Simulation summary

When PdTe2 (P-3m1) is measured, the volume is 23.90 Å³/atom (113 K, diffraction). HSE06 gives PdTe2 in P-3m1 a V/N of 24 Å³ per atom.

PBEsol gives tetragonal Al2B2GaN5 in I-4m2 a B0 of 249 GPa.

PBEsol gives rhombohedral intermetallic La2PtAl3 in R-3m (pressurized to 1 GPa) a V/N of 20 Å³ per atom.

HSE06 predicts that triclinic intermetallic Ta8MnMo in P-1 (pressurized to 5 GPa) has a density of states within about 0.2 eV of the Fermi energy of 0.702 states/eV per atom.

PBEsol predicts that trigonal Li2HfF6 (lithium hafnium fluoride) in P-31m (remark: without LO-TO splitting) has a highest Γ-point phonon frequency of 591 1/cm.

Measurements on N2 (Pa-3) find an optical gap of 8.5 eV (film, 6 K, VUV absorption). HSE06+D3 gives orthorhombic N in Cmcm a calculated Eg^dir of 9.579 eV.

SevenNet-0 (machine-learned potential) predicts that tetragonal BaTiN2 (barium titanium nitride) in P4/nmm has a B0 of 95 GPa.

r2SCAN+D3(BJ)-ATM gives cubic Sr2RuH6 (strontium ruthenium hydride) in Fm-3m a static dielectric constant of 10.

MS1 predicts that orthorhombic AlBiInP in Pmc21 has a density of states within about 0.2 eV of the Fermi energy of 0.024 states/eV per atom.

PBEsol predicts that rhombohedral KTlI2 (potassium thallium iodide) in R3m has a hole eff. mass (directional harmonic avg.) of 1.200 mₑ, a G_VRH of 5.74 GPa, a Young's modulus (Voigt–Reuss–Hill average) of 15.23 GPa, a c11 of 18.62 GPa and a c12 of 10.48 GPa.

r²SCAN predicts that orthorhombic Al3PSb2 in Imm2 (remark: without LO-TO splitting) has a highest Γ-point phonon frequency of 413 1/cm.

r²SCAN predicts that monoclinic Cu2NiO4Si in P2/m (uniaxial strain ε = -1.6% along [001]) has a max. atomic spin moment ms of 1.634 μB, an energy relative to the unstrained structure of 2.309 meV per atom and a uniaxial tensile stress (negative in compression) of -4.529 GPa.

In the lab, PtGe (Pnma) shows a formation enthalpy of -90.79 kJ/mol (direct synthesis calorimetry). LDA predicts that cubic PtGe (platinum germanide) in P213 has a formation energy per atom of -0.3 eV per atom.

r²SCAN gives tetragonal HfZrO4 (hafnium zirconium oxide) in P-4m2 (+3% shear, axes [001] and [110]) a lowest optical-branch frequency at the BZ center (negative for an imaginary mode) of 86.90 1/cm, an average lattice thermal conductivity at 300 K of 3.489 W/(m·K), a κ_lat ⊥ c at 300 K of 3.762 W/(m·K), a c-axis lattice thermal conductivity at 300 K of 2.943 W/(m·K) and an isotopically pure lattice thermal conductivity κ_pure at 300 K, averaged over x, y and z of 3.493 W/(m·K).

PBEsol predicts that tetragonal intermetallic Ti2Sn in I4/mmm (with the lattice vectors of Hf2Sn) has a density of states within about 0.2 eV of the Fermi energy of 1.317 states/eV per atom and a mean magnitude of the group velocity on the Fermi surface of 1.726 10⁵ m/s.

LDA gives rhombohedral ScInAl2N4 (scandium indium aluminum nitride) in R-3m a hole eff. mass (directional harmonic avg.) of 0.703 mₑ.

HISS predicts that trigonal O6PbRuTe in P312 (biaxial ε∥ = +2%, (0001) plane) has a V/N of 14 Å³ per atom.

HSE06 predicts that tetragonal Ga2MgN4Si in I-42m (pressurized to 9 GPa) has a calculated Eg^dir of 4.742 eV.

PBEsol predicts that trigonal K2NaRhH6 (potassium sodium rhodium hydride) in P-3m1 has a c44 of 4.96 GPa, a ν (Hill average) of 0.223, a polycrystalline longitudinal sound velocity of 3.574 km s⁻¹, a vt (polycrystal) of 2.134 km s⁻¹ and a θD from the mean sound velocity of 277.3 K.

evGW0@r2SCAN gives orthorhombic Ge2HfO8Pb in Pmmm a calculated Eg^dir of 1.968 eV.

PET-OMat-S (machine-learned potential) gives tetragonal LaCo2In2B (lanthanum cobalt indium boride) in P4/mmm a lowest optical-branch frequency at the BZ center (negative for an imaginary mode) of 80.68 1/cm.

LDA gives tetragonal YSc2InN (yttrium scandium indium nitride) in P4/mmm a density of states within about 0.2 eV of the Fermi energy of 0.435 states/eV per atom.

PBEsol gives hexagonal Sc3LiIn3Si2 (scandium lithium indium silicide) in P-62m (with the lattice vectors of Sc3CuIn3Si2) a density of states within about 0.2 eV of the Fermi energy of 0.466 states/eV per atom.

PBEsol predicts that cubic Pt4AlGa3Ge4 (platinum aluminum gallium germanide) in P-43m has a B0 of 132 GPa.

PBEsol gives cubic intermetallic CaMgAgY in F-43m a density ρ of 4.292 g/cm³, an average nearest-neighbor distance ⟨dNN⟩ of 3.202 Å, an a-axis length of 7.394 Å and a mean distance between the yttrium site and the 8 closest atoms of 3.202 Å.

vdW-DF3-opt2 gives hexagonal intermetallic Pd2CuZn6 in P-62m a formation energy per atom of -0.3 eV per atom.

r²SCAN predicts that hexagonal CFO3RbSr in P-6m2 (biaxial ε∥ = +2%, (10-10) plane) has a lowest optical-branch frequency at the BZ center (negative for an imaginary mode) of 79.66 1/cm, an average high-frequency dielectric constant of 2.284 and a long-wavelength refractive index n∞ averaged over polarisation directions of 1.511.

HSE06 predicts that orthorhombic MgRuO4 (magnesium ruthenium oxide) in Pnc2 (biaxial ε∥ = +0.8%, (001) plane) (remark: doubtful: it relaxed to a cell whose proportions differ from the given one's by over 8%) has a V/N of 11 Å³ per atom.

SevenNet-0 (machine-learned potential) predicts that hexagonal intermetallic MgGa5 in P-62m has a V/N of 19 Å³ per atom.

r²SCAN predicts that tetragonal intermetallic MnPb2 in I4/mcm (with the lattice vectors of MnSn2) has a density of states within about 0.4 eV of the Fermi energy of 0.625 states/eV per atom, a spin polarization near the Fermi level of -37.61 %, a maximum zone-centre phonon frequency ω_max of the modelled cell of 216.6 1/cm and a max. atomic spin moment ms of 3.834 μB.

r²SCAN predicts that tetragonal SSe3Zn4 in I-42m (+2% [001] uniaxial strain, lateral dimensions fixed) has a lowest optical-branch frequency at the BZ center (negative for an imaginary mode) of 76.76 1/cm, an average high-frequency dielectric constant of 6.180 and a long-wavelength refractive index n∞ averaged over polarisation directions of 2.486.

PBEsol gives orthorhombic ClF3Sn2 in Cmcm a calculated Eg of 2.9 eV.